Computed values

| Crystal | Symmetry | System | Theory | V/N [Å^3/atom] | experimental value |
|---|---|---|---|---|---|
| orthorhombic ordered W₀.₅Mo₀.₅O₂ | Cmmm | - | DFT-PBE | 11.2 | - |
| W4Mo3N7 | P3m1 | - | DFT-PBEsol | 10.0 | - |
| trigonal zirconium(IV) selenide | P-3m1 | - | DFT (LDA) | 23.3 | - |
| rhombohedral ordered HgTe₀.₅S₀.₅ | R-3m | - | vdW-DF-cx | 23.4 | - |
| orthorhombic La₄AgNiO₈ | Cmmm | - | PBE+U | 14.6 | - |
| fcc ruthenium metal | - | - | DFT-PBE | 13.9 | Ru (P63/mmc): volume = 13.57 Å³/atom (diffraction) |
| L10 iron platinum | P4/mmm | under an applied pressure of 10 GPa | CHGNet 0.3.0 (machine-learned potential) | 12.7 | FePt (P4/mmm) at ambient pressure: volume = 13.70 Å³/atom (diffraction) |
| cubic Mn₄Ni₃Pd | Im-3m | biaxially strained by +3% in the (111) plane | SevenNet-0 (machine-learned potential) | 13.9 | - |